Calculated properties

According to r2SCAN+rVV10, CsHo3Te5 (Pnma) has a shear modulus of 16 GPa and a Young's modulus of 40 GPa.
At the PBE level, tetragonal Ti2OsIrCu2 (No. 99) shows a magnetic moment of 0.0 μB per atom.
According to r2SCAN, antiperovskite Ca3GeN has a lead of parallel spins over the best other order of 4 meV per magnetic atom.
Measurements on Sr2NBr (R-3m) find a volume of 24.37 Å³/atom (diffraction). At the HSE06 level, rhombohedral Sr2NBr (No. 166) shows a volume of 24 Å³ per atom.
In experiments on Li2CdGeS4 (Pmn21), the band gap is 3.1 eV (powder, diffuse reflectance). At the r2SCAN level, orthorhombic Li2CdGeS4 (No. 31) shows a computed band gap of 2.8 eV.
According to HSE06, monoclinic Sr(BF4)F (No. 4) has a computed band gap of 9.3 eV.
According to PBE, tetragonal ScNiBN (No. 129) has a bulk modulus of 196 GPa.
At the an optimally tuned hybrid (PBE-based, with a spin-orbit correction) level, rhombohedral SrHgO2 (No. 166) shows a computed excess of the least direct gap over the band gap, by the optimally tuned hybrid of 0.21 eV.